Compound  Space group  Case  Method  Magnetic moment [μB/atom]  measured
L12 Fe₃Pt  Pm3̄m  -  RPBE  2.14  saturation moment per atom 2.15 μB
LaNdO₃  P3m1  (0001)-plane biaxial strain: +1.6%, cell clamped out of plane  LDA  0.60  -